| Formula | Symmetry | Case | Functional | Remark | Result | observed |
|---|---|---|---|---|---|---|
| Cu₃Nb₂O₈ | #2 | substitutional Be on the Cu site (site 1 of 2), substituted fraction x = 1/6 | PBEsol0 | not the ground state; doubtful | calculated widest gap near the Fermi level 3.484 eV | Cu3Nb2O8 (P-1): band gap = 2.5 eV (film, 145 nm, 295 K, UV-vis absorption edge) |
| LiSr2AgO4 | P4/mmm | neutral Li vacancy, 32-atom cell | HSE06 | - | calculated widest gap near the Fermi level 1.939 eV; calculated gap between filled and empty levels 0.114 eV; net spin moment of the cell 1 μB; largest spin moment on one atom 0.150 μB | - |
| Mg₂HgZnTe₄ | #6 | - | LAK | - | calculated widest gap near the Fermi level 1.116 eV; calculated gap between filled and empty levels 1.116 eV | - |
| Cd₃Zn₃S₄Se₂ | #115 | neutral Zn vacancy (next to 2 S and 2 Se), cell size N_atoms = 24 | HSEsol | doubtful: the moment doesn't fit the electron count, so bands are partly filled on this k-mesh | calculated widest gap near the Fermi level 1.358 eV; calculated gap between filled and empty levels 0.000 eV; net spin moment of the cell 1.5 μB; largest spin moment on one atom 0.392 μB | - |
| monoclinic Ga₂S₃ | - | substitutional Ta on the Ga site (site 2 of 2), substituted fraction x = 1/12 | r²SCAN+D3(BJ)-ATM | - | calculated widest gap near the Fermi level 1.173 eV; calculated gap between filled and empty levels 0.772 eV | undoped Ga2S3 (Cc): band gap = 3.2 eV |
| CaBi2S4 | - | neutral S vacancy (6-fold site) in a sheet, 28-atom cell | HISS | - | calculated widest gap near the Fermi level 1.087 eV; calculated gap between filled and empty levels 0.332 eV | - |
| HfS₃ | #11 | substitutional Al on the Hf site, substituted fraction x = 1/8 | DD-r²SCANH | - | calculated widest gap near the Fermi level 1.011 eV; calculated gap between filled and empty levels 0.934 eV; net spin moment of the cell 1 μB; largest spin moment on one atom 0.168 μB | undoped HfS3 (monoclinic P2_1/m, P21/m): band gap = 2.45 eV (single crystal, UV-VIS absorption) |
| FeSi₂ | #64 | substitutional Co on the Fe site (site 2 of 2), substituted fraction x = 1/8 | HSE06 | doubtful: the run may have ended in a false, metastable or unconverged electronic or spin state | calculated widest gap near the Fermi level 0.289 eV; calculated gap between filled and empty levels 0.201 eV; largest spin moment on one atom 0.647 μB | undoped FeSi2 (β, Cmce): band gap = 0.85 eV (direct) |
| Sc₂Se₃ | #15 | - | HSE06 | - | calculated widest gap near the Fermi level 1.377 eV; calculated gap between filled and empty levels 1.377 eV | Sc2Se3 (Fddd): band gap = 2.13 eV |
| LiScAs₂O₇ | #5 | - | vdW-DF-C09 | - | calculated widest gap near the Fermi level 3.819 eV; calculated gap between filled and empty levels 3.819 eV | - |
| CrPS₄ | #12 | substitutional Ge on the P site, substituted fraction x = 1/6 | HSE06 | - | calculated widest gap near the Fermi level 1.457 eV; net spin moment of the cell 17 μB; largest spin moment on one atom 3.021 μB | undoped CrPS4 (C2/m): optical gap = 1.4 eV (optical absorption edge) |
| SrIn₂SnO₆ | #146 | - | DD-PBE0 | - | calculated widest gap near the Fermi level 3.658 eV; calculated gap between filled and empty levels 3.658 eV | - |
| Cd₃Zn₃SSe₅ | #1 | - | WC | - | calculated widest gap near the Fermi level 0.944 eV; calculated gap between filled and empty levels 0.944 eV | - |
| In2Ga4P5Sb | Cm | neutral In vacancy (next to 4 P), 36-atom cell | HSE06 | doubtful: differences from other cells or methods may come from unequal k-meshes, smearings or other settings | calculated widest gap near the Fermi level 0.880 eV; net spin moment of the cell 1 μB; largest spin moment on one atom 0.231 μB | - |
| Cd₄Hg₃S₆Se | #8 | substitutional Ga on the Cd site (site 4 of 4), 25% Ga doping | HSE06 | - | calculated widest gap near the Fermi level 0.762 eV; calculated gap between filled and empty levels 0.000 eV | - |
| Na₆Ca₃Ge₃Se₂Br₁₆ | #1 | well-separated dopants | HSE06 | - | calculated widest gap near the Fermi level 2.477 eV; calculated gap between filled and empty levels 2.477 eV; interaction energy of the pair (negative for attraction) -0.438 eV | - |
| GeSiO4 | P-421m | neutral Si-on-Ge antisite, 24-atom cell | r²SCAN | - | calculated widest gap near the Fermi level 4.012 eV; calculated gap between filled and empty levels 4.012 eV | - |
| CdHgZn₃Te₅ | #160 | substitutional Br on the Te site (site 1 of 5), substituted fraction x = 1/20 | r²SCAN | - | calculated widest gap near the Fermi level 0.563 eV; calculated gap between filled and empty levels 0.000 eV | - |
| Ra₂ScSbO₆ | #225 | - | HSE06 | - | calculated widest gap near the Fermi level 5.043 eV; calculated gap between filled and empty levels 5.043 eV | - |
| Zn₃S₂Te | #156 | substitutional Se on the Te site, substituted fraction x = 1/4 | r²SCAN | - | calculated widest gap near the Fermi level 1.036 eV; calculated gap between filled and empty levels 1.036 eV | - |
| ordered In₀.₆₂₅Ga₀.₃₇₅Se | #6 | substitutional S on the Se site (site 8 of 8), 6.25% S doping | HSE06+D3(BJ) | doubtful: differences from other cells or methods may come from unequal k-meshes, smearings or other settings | calculated widest gap near the Fermi level 1.242 eV; calculated gap between filled and empty levels 1.242 eV | - |
| YInSe₃ | #148 | neutral Se vacancy, cell size N_atoms = 30 | B1WC | - | calculated widest gap near the Fermi level 1.860 eV; calculated gap between filled and empty levels 1.860 eV | - |
| H₄CuBO₄Cl | #85 | neutral B vacancy, cell size N_atoms = 44 | HSE06 | - | calculated widest gap near the Fermi level 2.179 eV; calculated gap between filled and empty levels 0.987 eV; net spin moment of the cell 3 μB; largest spin moment on one atom 0.783 μB | - |
| 2H-SnS₂ | #164 | substitutional Sc on the Sn site, substituted fraction x = 1/9 | LDA | - | calculated widest gap near the Fermi level 0.876 eV; calculated gap between filled and empty levels 0.000 eV | SnS2 (P-3m1): band gap = 2.1 eV (n-type) |
| BaPtAs₂O₈ | #12 | neutral O vacancy (site 3 of 3), cell size N_atoms = 36 | HSE06 | - | calculated widest gap near the Fermi level 2.775 eV; calculated gap between filled and empty levels 2.775 eV | - |
| K2Ag2GeSe4 | Fddd | Rb substituting for K, 1 in 8 | HSE06 | - | calculated widest gap near the Fermi level 2.121 eV; calculated gap between filled and empty levels 2.121 eV | undoped K2Ag2GeSe4 (orthorhombic): band gap = 2.0 eV |
| orthorhombic MoO₃ | - | substitutional vanadium on the Mo site, 25% V doping | HISS | doubtful | calculated widest gap near the Fermi level 1.820 eV | undoped MoO3 (orthorhombic alpha-MoO3, Pnma): band gap = 3.2 eV |
| K₂NaLiTe₂ | #115 | neutral Na on the Li site, cell size N_atoms = 48 | TM | - | calculated widest gap near the Fermi level 2.354 eV; calculated gap between filled and empty levels 2.354 eV | - |
| ordered AlP₀.₅As₀.₅ | #115 | neutral As on the P site, cell size N_atoms = 32 | HSE06 | - | calculated widest gap near the Fermi level 1.932 eV; calculated gap between filled and empty levels 1.932 eV | - |
| CsC₂N₂I₃ | #59 | - | DD-RSH-CAM | - | calculated widest gap near the Fermi level 5.741 eV; calculated gap between filled and empty levels 5.741 eV | - |
| Fr₂TlRhF₆ | #225 | substitutional Mg on the Tl site, substituted fraction x = 1/4 | PBEsol | - | calculated widest gap near the Fermi level 0.871 eV; calculated gap between filled and empty levels 0.000 eV | - |
| W₃MoSSe₇ | #6 | neutral Se vacancy (site 6 of 7), cell size N_atoms = 24 | HSE06 | - | calculated widest gap near the Fermi level 0.612 eV; calculated gap between filled and empty levels 0.612 eV | - |